DFT results

crystal & symmetry & system & theory & remark & result & observed \\
\hline
monoclinic MoY$_2$O$_6$ & - & - & r²SCAN & - & volume 12.8 Å³ per atom & volume 12.70 Å³/atom (diffraction) \\
BaAu2S2 & I41/amd & - & AMSET without the carriers' screening of phonons (r2SCAN's bands fitted to HSE06's, with spin-orbit coupling) & - & mobility of electrons at 600 K by AMSET 11 cm²/(V s); peak power factor with electrons at 600 K by AMSET 7.5 μW/(cm K²); Seebeck coefficient with 10¹⁹ electrons per cm³ at 600 K by AMSET -372 μV/K; peak figure of merit with electrons at 600 K for an assumed lattice 0.30; mobility of electrons at 600 K by AMSET along the second-best axis 8 cm²/(V s); rate at which polar phonons scatter electrons in the pure crystal at 600 K 338.2 per ps & - \\
SnGaCuS$_4$ & I$\bar{4}$ & - & Boltzmann equation in r2SCAN+rVV10 & - & ratio of the best direction's lattice thermal conductivity to the worst's at 300 K by the Boltzmann equation in r2SCAN 1.31; lattice thermal conductivity in its worst direction at 300 K by the Boltzmann equation in r2SCAN 8.73 W/(m K); mean width of the phonons, as a share of their frequency, in r2SCAN with dispersion forces at 300 K 1.2 %; mean lattice thermal conductivity at 300 K by the Boltzmann equation in r2SCAN 9.65 W/(m K) & - \\
IrCa$_3$O$_6$ & P2$_1$/c & - & r²SCAN & - & density 5.31 g/cm³; energy above competing phases -46 meV/atom; cohesive energy 5.40 eV/atom & - \\
Mn$_3$Ni$_2$O$_8$ & Pmn2$_1$ & - & HSE & with a line 100% as strong at 481 cm⁻¹ & frequency of the strongest infrared line in HSE06 466 cm⁻¹ & - \\
CoCu3Al6 & P3m1 & - & r²SCAN & - & shear modulus 90 GPa; Young's modulus 218 GPa & - \\
PdLi$_2$Ge & F$\bar{4}$3m & wavelength: 633, thickness: 10 & PBEsol, from the optical spectrum & - & plasma energy of the free electrons 7.36 eV & - \\
chalcopyrite cadmium germanium phosphide & - & - & full matrix elements in PBEsol, on HSE06's bands & - & hole mobility from full matrix elements 550 cm²/(V s) & - \\
AlB2-type scandium diboride & P6/mmm & - & r2SCAN, from the optical spectrum & - & plasma energy of the free electrons 5.57 eV & - \\
ottemannite tin sesquisulfide & Pnma & - & r2SCAN+rVV10 & - & lattice thermal conductivity along a at 300 K by the Boltzmann equation in r2SCAN 0.97 W/(m K); lattice thermal conductivity along b at 300 K by the Boltzmann equation in r2SCAN 4.51 W/(m K); lattice thermal conductivity along c at 300 K by the Boltzmann equation in r2SCAN 0.77 W/(m K); free path beyond which half of the heat is carried at 300 K by the Boltzmann equation in r2SCAN 13.9 nm; mean lattice thermal conductivity with one isotope of each element at 300 K by the Boltzmann equation in r2SCAN 2.13 W/(m K); share of the heat-carrying phonons' scattering that is by four-phonon collisions at 300 K by the Boltzmann equation in r2SCAN 12.0 % & - \\
Cd$_2$SiS$_4$ & I$\bar{4}$2m & (301) surface plane & r²SCAN & - & surface energy 0.38 J/m² & - \\
TaZrB$_4$ & P6/mmm & - & r²SCAN & - & ratio of the second-greatest to the greatest of the three principal plasma energies 1; share of sunlight that a flat surface absorbs 34 %; transmittance of daylight through a film 10 nm thick 30 %; plasmonic quality −ε1/ε2 at 633 nm 0.42; reflectance at 633 nm 59 %; contrast of the reflectance between polarisations at 633 nm 3 points & - \\
ZnCsI$_3$ & Cmc2$_1$ & - & HSE & - & computed least direct gap 4.08 eV; computed band gap with spin-orbit coupling 3.78 eV & - \\
Co$_9$Hf$_2$Th & R$\bar{3}$m & - & r²SCAN & - & largest atomic moment 1.55 μB; magnetisation 0.74 T; size of the spin polarisation at Fermi level 48 %; lead of parallel spins over the best other order 29 meV per magnetic atom & - \\
Ti$_5$B$_6$ & Cmmm & - & r²SCAN & - & energy of formation -0.95 eV per atom & - \\
Pd$_5$Mg$_2$Sb & Pbam & - & r2SCAN with the coupling to phonons & - & Sommerfeld coefficient γ in r2SCAN 10.18 mJ/(mol K²) & - \\
Au$_2$Tm & I4/mmm & - & r²SCAN & - & ratio of the second-greatest to the greatest of the three principal plasma energies 0.97; share of sunlight that a flat surface absorbs 47 %; transmittance of daylight through a film 10 nm thick 23 %; plasmonic quality −ε1/ε2 at 633 nm 0.00; reflectance at 633 nm 55 %; contrast of the reflectance between polarisations at 633 nm 2 points & - \\
Mn2Pt5Ge & Pbam & (100) surface & r2SCAN+rVV10 & - & surface energy 2.09 J/m² & - \\
Cd3TeS2 & Fdd2 & - & strained cells' levels (r2SCAN, without spin-orbit coupling) & - & electrons' deformation potential 4.2 eV & - \\
Ta$_3$HfC$_2$ & P3m1 & - & r²SCAN & the magnetic order is undecided & largest atomic moment 0.04 μB; magnetisation 0.04 T; size of the spin polarisation at Fermi level 13 % & - \\
CaC2-type barium peroxide & - & (001) surface plane & r2SCAN+rVV10 & - & ionization potential 4.64 eV & - \\
V4O7F5 & P1 & - & Boltzmann equation in the hybrid HSE06 & without scattering by spins & ratio of the lattice thermal conductivity in HSE06 at 300 K in the best direction to that in the worst 1.45; lattice thermal conductivity in HSE06 at 300 K in the worst direction 2.19 W/(m K); mean lattice thermal conductivity at 300 K by the Boltzmann equation in HSE06 2.76 W/(m K) & - \\
Pd5AlSe2 & I4/mmm & - & r²SCAN & - & shear modulus 23 GPa; Young's modulus 58 GPa & - \\
In$_2$IrLa$_5$ & Pbam & - & r²SCAN & - & ratio of the second-greatest to the greatest of the three principal plasma energies 0.96; share of sunlight that a flat surface absorbs 43 %; transmittance of daylight through a film 10 nm thick 29 %; plasmonic quality −ε1/ε2 at 532 nm 0.296; reflectance at 532 nm 54 %; contrast of the reflectance between polarisations at 532 nm 11 points & - \\